Simulation summary

1. Ge1 Si2 Ti2 V1 [Cmmm]: LAK computed band gap 0.00 eV
2. ScCuZn2 [Fm-3m]: r2SCAN computed band gap 0.00 eV
3. Cr1 Ti2 [Cmcm]: MN15-L computed band gap 0.00 eV
4. TiAg [P4/mmm]: PBEsol+SOC computed band gap 0.00 eV
5. Ge1 Lu1 N1 O2 [Imma], cell parameters taken from LaGeNO₂: AM05 computed band gap 0.95 eV
6. Rb2RuO2Cl4 [I4/mmm], on the lattice of Cs2RuO2Cl4: GW (G0W0 from r²SCAN) computed band gap 4.46 eV
7. LuBiO4 [C2/c]: WC computed band gap 0.61 eV
8. Al1 As2 In3 P2 [R3m]: RS-DDH computed band gap 1.07 eV
9. Sn3S2Se4 [P3m1]: HSE06+D3(BJ) computed band gap 1.35 eV
10. Ga2S3 [Imm2], -0.5% biaxial strain in the (001) plane: evGW0@r²SCAN computed band gap 3.23 eV; vs experimental value: unstrained Ga2S3 (α, monoclinic, Cc): optical gap = 3.44 eV
11. BaPtTe [I41md]: WC computed band gap 0.00 eV
12. aluminum niobate [F4̄3m]: DSH computed band gap 9.41 eV
13. Ti3Ru3BP2 [P-62m]: r²SCAN+SOC computed band gap 0.00 eV
14. Hf1 Nb4 [R3̄m]: r2SCAN computed band gap 0.00 eV
15. pyrite-type silicon diarsenide: HSE06 computed band gap 0.00 eV
16. tin monoxide [Pmn2₁]: HSE06 computed band gap 2.07 eV; vs experimental value: SnO (P4/nmm): band gap = 0.7 eV
17. Ni2 Re1 Ti3 [P4/mmm], uniaxial strain ∥ [100]: +3%: HSE06 computed band gap 0.00 eV
18. orthorhombic strontium zirconate [Pnma], shear strain of +4.5% between the [010] and [100] directions: HISS computed band gap 6.03 eV
19. strontium hexafluoroplumbate [R3̄], shear strain of +4.5% between the [11̄00] and [112̄0] directions: HSE06 computed band gap 6.06 eV
20. antifluorite potassium sulfide: HSEsol computed band gap 3.34 eV
21. C2 Si1 Zr1 [P3m1], (0001) in-plane biaxial strain of +1.2%: HSE06 computed band gap 1.64 eV
22. chalcopyrite magnesium silicon arsenide: DD-r²SCANH computed band gap 1.95 eV; vs experimental value: band gap = 1.83 eV
23. Al5 In3 [Amm2]: PBEsol computed band gap 0.00 eV
24. Cu1 Pd1 Sb2 [P3̄m1]: HISS computed band gap 0.00 eV
25. Ta4NbVC3 [P3m1]: HSE06 computed band gap 0.00 eV
26. aluminum sulfide [I4₁md]: WC computed band gap 3.11 eV; vs experimental value: Al2S3 (P61): band gap = 4.1 eV
27. Al4 Co3 Pt1 [P4/mmm]: vdW-DF2 computed band gap 0.00 eV
28. Rh3 Sn1 [P6₃/mmc]: HSEsol computed band gap 0.00 eV
29. pseudobrookite-type magnesium dititanate: HLE17 computed band gap 2.89 eV; vs experimental value: band gap = 3.4 eV (pseudobrookite)
30. B3 In1 P2 Sb2 [P4̄m2]: HSE06 computed band gap 0.53 eV
31. Bi1 C2 O3 [C2/m]: TPSSh computed band gap 3.27 eV
32. Ge6SiO8 [F-43m]: MS-B86bl computed band gap 2.84 eV